Formula & Symmetry & Method & Result & experiment \\
\hline
ZnLi2SiSe4 & P21/c & HSEsol & theoretical band gap 3.24 eV & - \\
Cu2MgO4 & I41/amd & r²SCAN & density 4.55 g/cm³; energy above competing phases 46 meV/atom; cohesive energy 4.23 eV/atom & - \\
CuRbCl3 & P4/mbm & r²SCAN & formation energy -1.38 eV per atom & - \\
V2Ag6F9 & P3 & r2SCAN+rVV10 & largest atomic moment 1.33 μB; magnetisation 0.17 T; size of the spin polarisation at Fermi level 80 %; lead of parallel spins over the best other order 8 meV per magnetic atom & - \\
Fe2Co2Cs3O8 & C2 & r2SCAN+U & formation energy -1.52 eV per atom & - \\
V2MoO8 & C2 & r²SCAN & formation energy -2.28 eV per atom & - \\
C2H9N5Cl2 & P21/c & r2SCAN+rVV10 & density 1.68 g/cm³; energy above competing phases 47 meV/atom; cohesive energy 3.96 eV/atom & - \\
Mo2ScCsO8 & P-3m1 & HSE & theoretical least direct gap 5.32 eV; density 3.38 g/cm³ & - \\
Fe2Ca7O10 & P-1 & r2SCAN+U & largest atomic moment 3.81 μB; magnetisation 0.00 T; lead of parallel spins over the best other order -4 meV per magnetic atom & - \\
Cd4Na2S5 & P3m1 & r2SCANh & magnetic moment 0.00 μB per atom & - \\
AgCuBr4 & P-1 & HSE & theoretical band gap 0.15 eV & - \\
tetragonal double perovskite TaYBa2O6 & - & r2SCANh & theoretical band gap 4.94 eV & TaYBa2O6 (Fm-3m): band gap 4.6 eV (powder, diffuse reflectance) \\